PBE0@PBE run on In2AlN3 in Imm2 finished: calculated E_g^dir = 2.174 eV
LDA run on rhombohedral CaSnO₃ in No. 148, +0.5% [0001] uniaxial strain finished: calculated E_g^dir = 3.290 eV
rSCAN run on cubic Lu₂Si₂O₇ in No. 227, with the lattice vectors of Lu₂Ti₂O₇ finished: calculated E_g^dir = 4.764 eV [measured: unstrained Lu2Si2O7 (C2/m): optical gap = 7.15 eV (10 K, exciton peak in synchrotron VUV luminescence excitation)]
LDA run on CuAu-ordered Ga₀.₅Al₀.₅N finished: calculated E_g^dir = 2.968 eV
PBEsol run on orthorhombic TiO₂ in No. 29, with the lattice vectors of ZrO₂ finished: calculated E_g^dir = 2.113 eV [measured: unstrained TiO2 (anatase, I41/amd): smallest direct gap = 3.5 eV]
HSEsol run on monoclinic ordered Hg₀.₂₅Cd₀.₇₅S₀.₇₅Te₀.₂₅ in No. 8, with the lattice vectors of HgZn₃S₃Te (remark: doubtful: a control may not isolate what it is meant to, or may not be quite as described) finished: calculated E_g^dir = 0.969 eV
HSE06@PBE run on Sr2ZnWO6 in Fm-3m, at 8 GPa finished: calculated E_g^dir = 4.960 eV
LDA run on monoclinic Mg₅ZnO₆ in No. 10, -3.6% [001] uniaxial strain finished: calculated E_g^dir = 3.699 eV
r2SCAN run on ScInN2 in P3m1, -3% biaxial strain in the (0001) plane, other dimensions held finished: calculated E_g^dir = 2.008 eV
r2SCAN run on stishovite (SiO₂) finished: calculated E_g^dir = 6.308 eV [measured: optical gap = 8.75 eV (single crystal, 290 K, optical absorption threshold)]
HSE06@PBE run on cubic ordered InP₀.₅As₀.₅ in No. 216, -2.4% biaxial strain parallel to (001), zero out-of-plane strain finished: calculated E_g^dir = 1.049 eV
PBE0 run on cubic ordered Mg₀.₅Zn₀.₅Sc₂Se₄ in No. 216 finished: calculated E_g^dir = 2.151 eV
HSE06@PBE run on Cs2AgYCl6 in Fm-3m finished: calculated E_g^dir = 5.949 eV
r2SCAN run on trigonal Si₆GeC₅ in No. 157, -3% [11-20] uniaxial strain finished: calculated E_g^dir = 1.517 eV
HSE06 run on rhombohedral ScCdInO₄ in No. 160, at 5 gigapascals finished: calculated E_g^dir = 2.829 eV
LDA run on InSe, sheet finished: calculated E_g^dir = 1.375 eV